Calculated properties

According to r2SCAN+rVV10, diaspore (AlHO₂) in Pnma has a G of 124 GPa and a Young's modulus E of 296 GPa. When it is measured, the shear modulus is 117.2 GPa (by Brillouin spectroscopy, on a single crystal).

At the DFT (r2SCAN) level, MgPd6Cu2 in P42/mnm shows a G of 50 GPa and a Young's modulus E of 136 GPa.

At the DFT (r2SCAN) level, P₃Re in Pnma shows a G of 139 GPa and a Young's modulus E of 333 GPa.

At the DFT (r2SCAN) level, N₃NaSi₂ in Cmc2₁ shows a G of 125 GPa and a Young's modulus E of 311 GPa.